Simulation summary

We ran PET-MAD-S 1.6 (machine-learned potential) on MoSi2-type Ni2Ta (at a pressure of 15 GPa) and found that its lowest Γ-point phonon frequency excluding acoustic modes (imaginary reported as negative) is 198.0 cm-1.

When NbSi7C8 (space group P3m1, #156) is calculated with SevenNet-0 (machine-learned potential), the bulk modulus B_0 is 205 GPa.

We ran GFN1-xTB (tight binding) on wurtzite boron phosphide ((0001) biaxial strain, ε = +2%) and found that its volume is 12 Å^3/atom. In the lab, unstrained BP (F-43m) shows a volume of 11.68 Å³/atom (diffraction).

When MnCo3 intermetallic (space group C2/m, #12) is calculated with PET-OMat-S (machine-learned potential), the volume is 11 Å^3/atom.

When Er2EuRu2Ga3 (space group Cmcm) is calculated with PBE+U, the unit cell dimension a is 4.454 Å, the lattice parameter b is 10.28 Å and the unit cell dimension c is 14.73 Å.

We ran revTPSS on Sr2HfSnO6 (space group Fm-3m) (remark: doubtful) and found that its harmonic average of the effective mass of holes over crystal directions is 1.156 m_e.

We ran DFT-PBE on the cobalt zinc telluride CoZnTe2 (space group P3m1, #156) ((11-20) biaxial strain, ε = +1.5%) and found that its volume is 27 Å^3/atom.

We ran optB86b-vdW on the mercury tin zinc oxide HgSn2ZnO4 (space group P4/nmm, #129) and found that its calculated VBM–CBM gap is 0.0 eV.